Simulation summary

MoBS3 (P-3m1)
functional: r²SCAN+D4
formation energy per atom: -0.77 eV per atom

NV⁻ center in 3C-SiC with three side Sn atoms under (−1, −1, +2)% strain
functional: ΔSCF r²SCAN
0–0 transition energy: 1.267 eV

(112) dinickel silicide surface (I4/mmm), spin-restricted
functional: PBE
work function Φ: 4.54 eV
lab value: Ni2Si (Pnma): work function = 4.94 eV

Tl3AsS3 (R3m), start: r²SCAN
functional: GW (G₀W₀@r²SCAN)
calculated E_gap: 1.82 eV

AuCa (P21/m)
functional: PBE
formation energy per atom: -0.82 eV per atom

(001) IrFeCaSi2 surface (I-4m2), different cut, spin-unpolarized
functional: r²SCAN
γ_surf: 1.38 J/m^2

BiCdO2I (Amm2), (010) surface, against: water
functional: HSE06, with the vacuum from r²SCAN+rVV10
ionisation potential at the HSE06 level: 5.88 eV
depth of the HSE06 conduction band minimum below the vacuum level: 3.18 eV

ordered GeSe0.5S0.5 (P21/m)
functional: rev-vdW-DF2
calculated E_gap: 0.96 eV
lab value: GeSe0.5S0.5 (alloy, Pnma): band gap = 1.38 eV (polarised absorption and photoreflectance)

Na2ZrF6 (P-62m)
functional: PBEsol
mass per unit volume: 4.09 g/cm³

Tl3OBr (P63/mmc)
functional: r²SCAN+rVV10
calculated E_gap: 1.51 eV

WOS2 (P4212)
functional: r²SCAN+D4
magnetic moment per atom: 0.00 μB per atom

lutetium oxychloride (P4/nmm)
functional: r²SCAN
atomic volume: 16.4 A^3/atom